First-principles data

MgGe3O4 in No. 38 by rev-vdW-DF2 → ΔHf -1.55 eV/atom
tungsten selenide WSe3 in No. 129 by DFT-PBEsol (remark: doubtful) → electronic density of states near the Fermi level (within about 0.2 eV) 0.304 states/eV per atom
iron nickel nitride FeNiN in No. 123, +1% biaxial strain in the (001) plane by DFT-r2SCAN → electronic density of states near the Fermi level (within about 0.2 eV) 0.600 states/eV per atom, average electron speed at the Fermi level 3.017 10⁵ m/s, degree of spin polarisation around EF -17.53 %, maximum local spin moment 2.899 Bohr magnetons
HfWTi2Si4 in Pm, +1% biaxial strain in the (010) plane by DFT-PBE → V/N 15.4 A^3/atom
wurtzite AlN in P63mc by PET-MAD-S 1.6 (machine-learned potential) → V/N 10.4 A^3/atom [expt.: volume 10.43 Å³/atom (diffraction)]
CdMnO2 in R-3m, at 5 GPa by DFT-PBE → computed electronic band gap 0.00 eV
WVO4 in I-4m2 by PET-OMat-S (machine-learned potential) → Voigt–Reuss–Hill shear modulus 52.64 GPa, E_Hill 142.8 GPa, elastic constant C11 321.4 GPa, elastic constant C12 160.2 GPa, elastic constant C13 98.83 GPa, elastic constant C33 200.2 GPa
Si3TiO8 in No. 215 by MACE-MPA-0 (machine-learned potential) → ΔHf -2.12 eV/atom
LiIn3As2Se2 in No. 115 by DFT-PBEsol (remark: without LO-TO splitting) → highest optical phonon frequency at Γ 353 1/cm
h-BN in P63/mmc, at 4.5 GPa by GW (G0W0@PBE) → computed Eg^dir 4.622 eV [expt.: BN (hexagonal (h-BN), P63/mmc): smallest direct gap 6.45 eV (film, doped, 300 K, photocurrent excitation spectroscopy)]
InScSe3 in P63/mmc by PW91 → elastic constant C44 21.00 GPa, Poisson's ratio from the Hill-averaged bulk and shear moduli 0.386
intermetallic CuAl in No. 221 by DFT-PBEsol → V/N 13.0 A^3/atom [expt.: CuAl (C2/m): volume 14.03 Å³/atom (diffraction)]